First-principles data

Formula & Symmetry & Case & Theory & Calculated energy gap [eV] & expt. \\
\hline
CdZn4S5 & Imm2 & (100) surface, 7.7 Å film & DFT-r2SCAN & 2.7 & CdZn4S5 (alloy, F-43m): band gap = 3.25 eV (film, 190 nm, optical absorption) \\
(110)-oriented Ga1 Ru5 Ti4 surface & P4/mmm & 8.6 Å film & DFT-HSE06 & 0.0 & - \\
(11$\bar{2}$0)-oriented Al2 Cu3 Pt2 surface & R3m & 4.1 Å film & DFT (LDA) & 0.0 & - \\
Ba1 Ca1 Ni1 & P2$_1$/m & - & DFT-PBEsol & 0.0 & - \\
Ti4CoNi3 & Amm2 & - & DFT-HSE06 & 0.0 & - \\
Mg6SSe5 & C2/m & (010) surface, 5.7 Å film & HSEsol & 1.0 & - \\
WCo5Al4 & P4/mmm & (110) surface, 7.8 Å film & DFT-PBEsol & 0.0 & - \\
(001)-oriented anti-PbCl2-type caesium sulphide surface & - & 15.4 Å film & HSE03 & 2.0 & - \\
La5 N1 O2 S2 Se2 & C2/m & - & M05 & 3.3 & - \\
Ca1 O6 Ra1 Sb1 Sc1 & F$\bar{4}$3m & - & DFT-HSE06 & 5.4 & - \\
(010)-oriented Mo5 Ti3 surface & C2/m & 9.0 Å film & DFT-HSE06 & 0.0 & - \\
NiBiTe & P3m1 & (11-20) surface, 8.0 Å film & DFT-HSE06 & 0.0 & - \\